Crystal, Symmetry, Case, Functional, Remark, Result, measured
hematite (ferric oxide), -, (01-12) surface plane, r2SCAN+U, with the H2O split, H2O adsorption energy at a metal or metalloid cation site -1.10 eV; relative energy of adsorption ΔEad(H2O) − ΔEad(NH3) at a surface metal or metalloid ion 0.12 eV, -
Ni2Yb4C5, Pmm2, (010) surface plane, r²SCAN, -, surface energy 1.34 J/m2, -
Rh6MgSi4, P-6m2, -, r²SCAN, -, volumetric mass density 8.12 g/cm^3; energy relative to competing phases -12 meV per atom; cohesive energy per atom 5.67 eV atom⁻¹; DOS at EF 0.33 per eV per atom, -
Rb2AgPS4, P-1, -, HSE06, -, theoretical minimum direct band gap 3.49 eV; theoretical band gap including spin-orbit coupling 3.42 eV, "band gap 2.6 eV (298 K, diffuse reflectance)"
CoMn2Ge5, P-4n2, -, r²SCAN, -, shear modulus 59 GPa; elastic modulus (E) 146 GPa, -
GaBe2CuS4, I-42m, -, r²SCAN, -, formation enthalpy -0.94 eV atom⁻¹, -
Ba3ZrNb2O9, P63/mmc, "(0001) surface, slab: large", the study of adsorption in HSE06 (starting from r2SCAN's structures), -, CO adsorption energy (HSE06) -1.11 eV, -
Pb3NiTb5, P63/mcm, "(21-32) surface plane, treated as non-magnetic", r²SCAN, -, electron work function 3.42 eV, -
Co2Sn3Se3, R-3, -, r²SCAN, -, formation enthalpy -0.35 eV atom⁻¹, -
YSb3Se6, P21/m, -, r²SCAN, -, magnetic moment per atom 0.00 μB/atom, -
HfZnO3, R-3, -, r²SCAN, -, formation enthalpy -2.82 eV atom⁻¹, -
GdLi3P2, P-3m1, -, r²SCAN, -, atomic volume 16.4 Å³/atom, -
GdMn3V4O12, Im-3, (321) surface, r2SCAN+rVV10, -, surface energy 1.73 J/m2, -
WNbO5, C2/c, (11-2) surface plane, r²SCAN, -, electron work function 4.91 eV, -
Ti2MnSr3O9, P4/mmm, -, r²SCAN, -, B0 190 GPa, -
PdMg2Sc2, I4/mmm, neutral vacant scandium site, r²SCAN, -, change in total cell magnetization due to one vacancy 0.00 μB, -
SnCe2O2, I4/mmm, (101) surface plane, r²SCAN, perhaps lowered by a distortion, surface energy 0.87 J/m2, -
SnHgCu2Te2Se2, C2, (101) surface plane, r²SCAN, "on (101), next to Se and Sn", dissociative adsorption barrier of gas-phase H2 (r2SCAN) 0.955 eV; r²SCAN transition state energy for dissociative chemisorption of H2 0.96 eV; dissociative chemisorption energy of H2 with fragments on neighbouring sites at the r²SCAN level 0.12 eV, -
K2Rb2OBr2, I4/mmm, -, HSE06, -, theoretical minimum direct band gap 2.14 eV, -
LiMg5In4, P-1, interstitial H, r²SCAN, -, H–host binding energy for a single guest atom -0.21 eV; ΔV on adding one H atom 4.0 Å^3; net spin moment change of the simulation cell after inserting one hydrogen atom 0.00 μB, -
Rh4Fe3Ge, P4/mmm, -, r²SCAN, the magnetic order is undecided, maximum on-site magnetic moment 3.48 μB; saturation magnetization 0.43 T; Fermi-level spin polarization magnitude 37 %; energetic preference for ferromagnetism over the lowest-lying alternative ordering -2 meV per magnetic atom, -
In2AgSbTe2, Cm, carriers: holes, "HSE06 with spin-orbit coupling where it matters, averaged at 300 K, over all directions", -, direction-averaged hole mass from HSE06 0.37 m₀, -
PbLa3N, Pm-3m, -, r2SCAN+rVV10, -, formation enthalpy -1.13 eV atom⁻¹, -
Ir7Tm4Ge6, Im-3m, (110) surface plane, r²SCAN, -, surface energy 1.94 J/m2, -